DFT results

monoclinic C2H8N4O3 (P21/c, #14), at 1 GPa | DSH | calculated band gap: 9.32 eV
hexagonal UPt2Al3 (P6/mmm, #191) | PBEsol+SOC (remark: not the ground state) | total magnetic moment per atom: 0.21 Bohr magnetons per atom
U2Ni3Al (P63/mmc) | DFT-PBEsol | cell volume per atom: 14.6 A^3/atom
orthorhombic cadmium diphosphide (Pna21, #33), at 4 GPa | MACE-MPA-0 (machine-learned potential) | cell volume per atom: 22.3 A^3/atom [observed: CdP2 (Pna21) at ambient pressure: volume 23.07 Å³/atom (diffraction)]